Calculated properties

With DFT-PBEsol, we obtain for the (110) surface of zinc-blende InSb in F-43m (13.8 Å film) a computed electronic band gap of 0.51 eV. Experiment gives bulk InSb (F-43m) a band gap of 0.16 eV.

With DFT-PBE, we obtain for a neutral Al-on-In antisite (site 3 of 3) in In3Al2AsSb4 in Cm (30-atom cell) a mean outward relaxation of the nearest neighbours around the defect of -0.131 Å and a maximum change in position of a host atom of 0.143 Å.

Calculations on Cs2Pb2I5Br in I4/mmm with PBE+D3(BJ) yield a hole effective mass (harmonic mean over directions) of 0.145 mₑ.

With PET-OMat-S (machine-learned potential), we obtain for the InAl2P2As (11-20) surface in P3m1 (4.0 Å thick film) a surface energy γ of 0.51 J/m².

Calculations on Rb2SnI6 in Fm-3m with DFT-PBE yield a bulk modulus K of 9 GPa.

With vdW-DF, we obtain for the (110) surface of Fe3Co2Ni in P4/mmm (8.0 Å film) (remark: doubtful: it includes the strain energy of another functional's geometry) a surface energy γ of 1.96 J/m².

With DFT-PBEsol, we obtain for the rock-salt TiN (001) surface in Fm-3m (14.9 Å thick film) a mean density of states in a window of roughly ±0.2 eV centred on EF of 0.469 states/eV per atom.

Calculations on ordered Sn0.75Si0.25S2 in C2/m with rVV10 (remark: doubtful) yield a hole effective mass (harmonic mean over directions) of 0.691 mₑ.

With DFT-PBEsol, we obtain for the (001) surface of MnP-type NiSi in Pnma (11.0 Å film) a work function Φ of 4.46 eV. As measured, NiSi (Pnma) has a work function of 4.7 eV.

With DFT-r2SCAN, we obtain for the HfSiC2 (11-20) surface in R3m (9.8 Å thick film) an IP of 3.80 eV.

Calculations on the MnFeCo (11-20) surface in P3m1 (3.6 Å thick film) with DFT (LDA) (remark: doubtful) yield a computed electronic band gap of 0.00 eV.

With DFT-PBE, we obtain for NiCo2SiGe in P-6m2 an atomic volume of 12.4 Å³/atom.

With DFT-PBE, we obtain for the beta-Sn3N4 (0001) surface in P6_3/m (3.4 Å thick film) (remark: doubtful: it includes the strain energy of another functional's geometry) a surface energy γ of 0.82 J/m².

Calculations on the (11-20) surface of ScVC2 in R-3m (6.1 Å film) with PET-OMat-S (machine-learned potential) yield a surface energy γ of 2.16 J/m².

With DFT-PBEsol, we obtain for the CrSb2 (010) surface in Pnnm (10.1 Å thick film) a mean density of states in a window of roughly ±0.2 eV centred on EF of 0.688 states/eV per atom, a spin polarization near EF of 28.61 % and a maximum spin magnetic moment on a single atom of 3.304 μ_B.

With HSE06@PBE, we obtain for the (001) surface of Rb2CaH4 in I4/mmm (7.3 Å film) an E_vac − E_CBM of 0.67 eV.

With SevenNet-l3i5 (machine-learned potential), we obtain for a Nb(Zr) center (4-fold site) in Zr3GeO8 in I-42m (sublattice concentration 1/6) a substitutional energy of 2.78 eV.

Calculations on Sc3InGa2N6 in C2/m with DFT-PBEsol yield a polycrystalline shear wave velocity of 4.203 km/s and an elastic-constant Debye temperature TD of 630.6 K.

With DFT-PBEsol, we obtain for Cd4MnTe5 in I-4 a maximum spin magnetic moment on a single atom of 4.150 μ_B.

With PET-OMat-S (machine-learned potential), we obtain for TaWMoP3 in Amm2 a formation energy per atom of -0.66 eV per atom.

With MS2, we obtain for B2 CoGa in Pm-3m a mean density of states in a window of roughly ±0.2 eV centred on EF of 0.515 states/eV per atom and a Fermi-surface average of vF of 2.341 10⁵ m/s.

With DFT-PBEsol, we obtain for Al3P2Sb in I-4m2 an atomic volume of 23.1 Å³/atom.

With DFT-PBE, we obtain for pyrite-type PdSe2 a mean density of states in a window of roughly ±0.4 eV centred on EF of 0.584 states/eV per atom.

Calculations on Al2CS in R-3m with rev-vdW-DF2 (remark: doubtful) yield a mean density of states in a window of roughly ±0.2 eV centred on EF of 0.037 states/eV per atom.

Calculations on the (11-20) surface of InGaAlAs3 in P3m1 (4.2 Å film) with revPBE+D3(BJ) (remark: doubtful: it includes the strain energy of another functional's geometry) yield a surface energy γ of 0.72 J/m².

Calculations on the (100) surface of BaTe3 in P-421m (4.0 Å film) with DFT-HSE06 yield a computed electronic band gap of 1.33 eV.

Calculations on ordered Ba1.5Sr0.5S3 in Imm2 with DFT-PBEsol yield an atomic volume of 26.6 Å³/atom.

With DFT-PBEsol, we obtain for a B(C) center (site 4 of 4) in ordered Ge0.25Si0.75C in P3m1 (sublattice concentration 1/16) a lattice constant a of 3.123 Å, a length of lattice vector c of 10.28 Å, an average nearest-neighbor distance at the 4-coordinate dopant site of 1.955 Å and a per-atom volume change ΔV/V0 of 1.352 %.

Calculations on ZrTa4C5 in R-3m with DFT-PBE yield a lattice constant a of 3.194 Å and a length of lattice vector c of 39.17 Å.

Calculations on a neutral Si vacancy (site 7 of 7) in Si7C5Ge2 in P1 (28-atom cell) with DFT-PBE yield a mean density of states in a window of roughly ±0.4 eV centred on EF of 0.145 states/eV per atom.

With DFT-PBE, we obtain for the ordered Mg0.25Zn0.75O (010) surface in Cm (6.6 Å thick film) a computed minimum direct band gap of 1.792 eV. In the lab, Mg0.25Zn0.75O (alloy, P63mc) shows a band gap of 3.83 eV (film, optical absorption).

Calculations on the (11-20) surface of InAl2P3 in P3m1 (6.0 Å film) with PET-OMat-S+D3(BJ) (machine-learned potential) yield a surface energy γ of 1.02 J/m².